When CoNi3Cu4 [Cmm2] is calculated with DFT-PBEsol, the bulk modulus K is 197 GPa. We ran MACE-MPA-0 (machine-learned potential) on Lu3S4 [I-43d] and found that its bulk modulus K is 80 GPa. We ran DFT-PBEsol on Be2HgZnSeTe3 [Pmm2] and found that its bulk modulus K is 56 GPa. When Cr₃Ti₂W [P4/mmm, No. 123] is calculated with MACE-MPA-0 (machine-learned potential), the bulk modulus K is 193 GPa. We ran DFT-PBEsol on Hf₂NPd [Cmcm, No. 63] and found that its bulk modulus K is 202 GPa. We ran MACE-MPA-0+D3(BJ) (machine-learned potential) on O₂Se [Fm3̄m, No. 225] and found that its bulk modulus K is 149 GPa. When CuLi2IrH6 [P-3m1] is calculated with DFT (LDA), the bulk modulus K is 44 GPa. When GaSe [Fm-3m] is calculated with hybrid DFT (HSE06), the bulk modulus K is 66 GPa. Experimentally, GaSe (P-6m2) has a bulk modulus of 28.6 GPa (the Reuss average, which is a lower bound, from measured elastic constants). We ran hybrid DFT (HSE06) on BTaW [P4/mbm, No. 127] and found that its bulk modulus K is 303 GPa. We ran rev-vdW-DF2 on Ag₂MoTe₄ [I4̄2m, No. 121] and found that its bulk modulus K is 23 GPa. When Al₂Cu₃GaSe₆ [C2, No. 5] is calculated with rVV10, the bulk modulus K is 29 GPa. When Mn₇Ni [Pmmm, No. 47] is calculated with MACE-MPA-0 (machine-learned potential), the bulk modulus K is 112 GPa. When rock-salt InSb (under 1 GPa pressure) is calculated with DFT (r2SCAN), the bulk modulus K is 60 GPa. Experiment gives InSb (zincblende, F-43m) at ambient pressure a bulk modulus of 47.4 GPa. When BaGa6 [Cmcm] is calculated with PET-OMAD-S (machine-learned potential), the bulk modulus K is 50 GPa. When Ag₄InY [Cmmm, No. 65] is calculated with PET-OMat-S (machine-learned potential), the bulk modulus K is 74 GPa. When NaSbTe₂ [Amm2, No. 38] (P1 ordering, 50% unlike pairs) is calculated with PET-OMat-S (machine-learned potential), the bulk modulus K is 23 GPa.